DFT results

With PET-OMAD-S (machine-learned potential), we obtain for Ba2GeSe4 (Ama2, orthorhombic) a mean atomic volume of 31.4 Å3/atom. Experimentally, Ba2GeSe4 (P21/m) has a volume of 30.72 Å³/atom (diffraction). With vdW-DF2, we obtain for β-TaNO (P21/c) (+2% biaxial strain in the (001) plane) an E_strained − E_unstrained of 12.74 meV atom⁻¹ and a half-trace of the in-plane stress tensor (compression negative) of 8.697 GPa. With SevenNet-l3i5 (machine-learned potential), we obtain for Rb2CdI3Cl (Immm, orthorhombic) (remark: without LO-TO splitting) a maximum zone-center phonon frequency (no LO-TO splitting) of 167 1/cm. Calculations on stannite-type Cu2CdGeTe4 (+0.8% [001] uniaxial strain) with AM05 yield a mean atomic volume of 28.3 Å3/atom.